ilmenite-type ZnTiO3: calculated and measured properties

Formation energy. Calculations give -2.381 eV/atom with SevenNet-l3i5 (machine-learned potential), -2.665 eV/atom with r²SCAN+U, -2.771 eV/atom with optB88-vdW, -2.671 eV/atom with r²SCAN+U+rVV10, -2.53 eV/atom with HSE06, -2.71 eV/atom with r²SCAN+rVV10, -2.535 eV/atom with MACE-MPA-0 (machine-learned potential), -2.547 eV/atom with PBE0, -2.655 eV/atom with r2SCAN, -2.432 eV/atom with SOGGA, -2.678 eV/atom with r²SCAN+D3(BJ)-ATM, -2.394 eV/atom with PBE, -2.74 eV/atom with LDA and -2.477 eV/atom with PBEsol. In the lab it is -309.1 kcal/mol, or -2.681 eV/atom (formation enthalpy, 298 K).

Density. Calculations give 5.015 g/cm³ with PBE, 5.2 g/cm³ with r2SCAN, 5.23 g/cm³ with r²SCANh, 5.15 g/cm³ with optB86b-vdW, 5.18 g/cm³ with r²SCAN+U, 5.16 g/cm³ with derived from the RPA on the volume (on r²SCAN's orbitals), 5.34 g/cm³ with HSEsol, 5.19 g/cm³ with HSE06, 5.24 g/cm³ with r²SCAN+rVV10, 5.218 g/cm³ with PBEsol, 5.23 g/cm³ with r²SCAN+U+rVV10, 5.14 g/cm³ with rev-vdW-DF2, 5.2 g/cm³ with PBE0 and 5.32 g/cm³ with HSE06+D3. Experiment gives 5.16 g/cm³ and 5.12 g/cm³ (298 K).

Band gap. Calculations give 2.98 eV with vdW-DF-cx, 4.81 eV with GW (G0W0 from PBE), 3.05 eV with PBE, 3.48 eV with r2SCAN, 3.03 eV with PBEsol, 3.42 eV with PBEsol+U, 5.51 eV with PBE0, 3.91 eV with mBJ, 3.26 eV with TM, 5.17 eV with G0W0 with spin-orbit coupling, 4.98 eV with GW (G0W0 from r²SCAN), 5.37 eV with GW (G0W0 from HSE06), 4.77 eV with HSE06 and 3.02 eV with LDA. Experiment gives 3.1 eV and 3.06 eV.

Lattice constant c. Calculations give 13.87 Å with r2SCAN, 14.07 Å with PBE, 13.84 Å with PBEsol and 13.91 Å with HSE06. In the lab it is 13.933 Å (ilmenite) and 13.927 Å (ilmenite).

Lattice constant a. Calculations give 5.071 Å with r2SCAN, 5.067 Å with HSE06, 5.068 Å with PBEsol and 5.123 Å with PBE. Experiment gives 5.079 Å (ilmenite), 5.077 Å (ecandrewsite (ilmenite type), powder), 5.078 Å (single crystal, single-crystal X-ray diffraction) and 5.08 Å (ilmenite).

Static dielectric constant. Calculations give 27.95 with PBE, 24.7 with PBE0, 23.77 with r²SCAN+D3(BJ)-ATM, 25.39 with SG4, 23.5 with r²SCANh, 25.38 with PBEsol, 24.44 with LDA and 24.38 with r2SCAN. In the lab it is 19 (ceramic, at 10 GHz), 21 (ilmenite, ceramic, microwave, about 10 GHz) and 20 (at 1 MHz).